Task: estimate the GW (G₀W₀@PBE) result for tetragonal Ga2AlSb3 (space group #119).
Answer: calculated band gap 1.06 eV

Task: estimate the PET-OMat-S+D3(BJ) (machine-learned potential) result for an ultrathin sheet of ordered W0.5Mo0.5Te2 (remark: without LO-TO splitting).
Answer: highest Γ-point phonon frequency 287 cm⁻¹

Task: estimate the PBE0@PBE result for monoclinic SnSi2O6 (space group #5) ((001) in-plane biaxial strain of +1.6%, no out-of-plane cell relaxation).
Answer: calculated minimum direct band gap 6.184 eV

Q: What does DFT-PBE give for Ag3Cu3Sn2 (space group Amm2) (-1% biaxial strain in the (010) plane)?
A: The density of states within about 0.2 eV of the Fermi energy is 0.297 states/eV per atom and the mean in-plane stress (negative in compression) is -0.849 GPa.

Task: estimate the DFT-PBEsol result for monoclinic LiMnSeTe (space group #8) (+3% [100] uniaxial strain).
Answer: longest Se bond length in the first coordination shell 2.525 Å and ⟨ε_⊥⟩ -1.095 %

Q: What does DFT (r2SCAN) give for trigonal In2BSb3 (space group #164) (ε_biax = -2% in the (11-20) plane)?
A: The calculated band gap is 0.00 eV.

Q: What does MACE-MPA-0 (machine-learned potential) give for HfZr2GeO8 (space group P2/m)?
A: The formation energy per atom is -2.91 eV per atom.

Q: What does PBEsol+D3 give for spinel ZnIn2O4 (space group Fd-3m)?
A: The compression modulus is 155 GPa.

Q: What does SevenNet-0+D3(BJ) (machine-learned potential) give for hexagonal MoCrS4 (space group #187) (ε_biax = +2.4% in the (0001) plane)?
A: The cell volume per atom is 16.8 Å³/atom.

Q: What does DFT-PBEsol give for Bi2MoO6 (space group Cmce) (at 4 GPa)?
A: The cell volume per atom is 12.8 Å³/atom.
In the lab, Bi2MoO6 (Pca21) at ambient pressure shows a volume of 13.62 Å³/atom (diffraction).

Task: estimate the DFT-PBE result for PbCaZrNbO6 (space group F-43m).
Answer: D_calc 6.328 g cm⁻³, average nearest-neighbour interatomic distance 2.199 Å, unit cell dimension a 8.211 Å and ⟨d⟩ from the Nb site to its 6 NNs 2.013 Å

Q: What does DFT (LDA) give for monoclinic ordered SnS1.75Se0.25 (space group #8) (+1% [001] uniaxial strain)?
A: The average electron effective mass is 0.31 m_e.

Q: What does DFT-PBEsol give for tetragonal ZrGeSi2O8 (space group #82) (ε_biax = +1.5% in the (001) plane)?
A: The strain perpendicular to the (001) plane is -1.816 %.

Task: estimate the LDA+SOC result for hcp Cu.
Answer: density of states within about 0.2 eV of the Fermi energy 0.336 states/eV per atom and mean carrier speed at the Fermi energy 9.521 10⁵ m/s

Task: estimate the rigid-ion Morse (force field) result for SrSnO3 (space group P4/mbm) (-0.75% biaxial strain in the (001) plane).
Answer: cell volume per atom 13.3 Å³/atom
In the lab, unstrained SrSnO3 (Pnma) shows a volume of 13.13 Å³/atom (diffraction).

Q: What does DFT-PBEsol give for GaAlN2 (space group P3m1) (P3m1 order with 33% unlike pairs)?
A: The unit cell dimension a is 3.147 Å, the lattice constant c is 15.28 Å, the D_calc is 4.743 g cm⁻³ and the average nearest-neighbour interatomic distance is 1.910 Å.

Task: estimate the DFT (LDA) result for monoclinic TiMoTe4 (space group #11) (ε_biax = +3% in the (001) plane).
Answer: cell volume per atom 25.8 Å³/atom

Q: What does DFT (r2SCAN) give for Pt3PdSi4 (space group Pm) (+3.6% shear strain between [001] and [100])?
A: The calculated band gap is 0.00 eV.

Task: estimate the PET-OMAD-S+D3(BJ) (machine-learned potential) result for trigonal ordered In0.25Ga0.75Se0.5S0.5 (space group #156).
Answer: min. optical phonon freq. at Γ (imag. as negative) 24.12 cm⁻¹

Task: estimate the PET-OMat-S (machine-learned potential) result for rutile (TiO2) (ε_biax = +2.4% in the (001) plane).
Answer: strain energy 12.33 meV/atom and mean in-plane stress (negative in compression) 7.359 GPa

Task: estimate the DFT-PBEsol result for trigonal In2AlP3 (space group #156).
Answer: average electron effective mass 0.10 m_e

Task: estimate the DFT-PBEsol result for monoclinic TiPtIr2Si4 (space group #6) (uniaxially strained by +3% along [001], zero transverse strain).
Answer: average nearest-neighbour interatomic distance 2.443 Å, shortest Ir–neighbor distance in the first coordination shell 2.376 Å and longest Ir bond length in the first coordination shell 3.151 Å

Q: What does optB88-vdW give for hexagonal Nb5Si3 (space group #193) (at p = 2 GPa)?
A: The density of states within about 0.4 eV of the Fermi energy is 0.703 states/eV per atom.

Task: estimate the PET-OMAD-S+D3(BJ) (machine-learned potential) result for YPbPI2 (space group P-6m2) (at 4 GPa).
Answer: cell volume per atom 33.3 Å³/atom